DFT results

Task: estimate the optB88-vdW result for WTa2ZrC4(11-20) (R3m) (4.7 Å slab) (remark: doubtful: it includes the strain energy of another functional's geometry).
Answer: surface energy 3.4 J/m²

Q: What does rVV10 give for Bi substituting for Te in TaWS2Te2 (P-6m2) (1 in 8)?
A: The density of states within about 0.4 eV of the Fermi level is 0.539 states/eV per atom.

Q: What does LDA give for a neutral vacant tin site in BiSn2Ba3O9 (P-3m1) (periodic cell with 30 atoms) (remark: doubtful: a missing or small moment may come from starting with too little spin, or none)?
A: The density of states within about 0.4 eV of the Fermi level is 0.589 states/eV per atom.

Task: estimate the SevenNet-0 (machine-learned potential) result for BiTb2O2(101) (I4/mmm) (3.7 Å slab).
Answer: surface energy 0.7 J/m²

Q: What does vdW-DF give for the (100) surface of Ir3Zn (I4/mmm) (9.6 Å film)?
A: The work function is 5.0 eV.

Task: estimate the PBEsol result for arsenic incorporated on the antimony sublattice in Y2SbTe (P4/mmm) (1 out of 8) (remark: doubtful).
Answer: density of states within about 0.4 eV of the Fermi level 0.356 states/eV per atom

Q: What does HSE06 give for W substituting for Pt in A15 V3Pt (Pm-3n) (1 in 8)?
A: The density of states within about 0.4 eV of the Fermi level is 0.648 states/eV per atom.

Experimentally, undoped HgBaSe2 (Pmc21) has a band gap of 1.56 eV (optical diffuse reflectance spectroscopy).
Task: estimate the HSE06 result for cadmium incorporated on the mercury sublattice (3-fold site) in HgBaSe2 (Pmc21) (Cd doping level: 25%).
Answer: theoretical widest gap near the Fermi level 1.696 eV and theoretical gap between filled and empty levels 1.696 eV

Measurements on Mo (Im-3m) find a volume of 15.57 Å³/atom (diffraction).
Q: What does r2SCAN give for bcc Mo?
A: The volume is 16 Å³ per atom.

Task: estimate the HISS result for alpha-OsP4(010) (9.3 Å slab) (remark: doubtful: it includes the strain energy of another functional's geometry).
Answer: surface energy 1.9 J/m²

Q: What does HSE06 give for Al2Ca3Si2(010) (Immm) (8.9 Å slab)?
A: The work function is 3.3 eV.

Task: estimate the PBEsol result for the (001) surface of TiGeO4 (P21/c) (7.4 Å film).
Answer: surface energy 1.3 J/m²

Q: What does vdW-DF-cx give for LaRuIrGa2 (I-4m2)?
A: The density of states within about 0.2 eV of the Fermi level is 0.432 states/eV per atom.

Task: estimate the r2SCAN result for a neutral Si-on-Al antisite in LaAl2Si2 (I4/mmm) (45-atom cell).
Answer: density of states within about 0.4 eV of the Fermi level 0.490 states/eV per atom

Q: What does PBEsol give for La7Zr (Fm-3m)?
A: The density of states within about 0.4 eV of the Fermi level is 1.514 states/eV per atom.

Q: What does r2SCAN give for Ti4MnIr (P4/mmm) (remark: doubtful)?
A: The lowest optical phonon at the zone centre (negative if imaginary) is 101.5 cm⁻¹.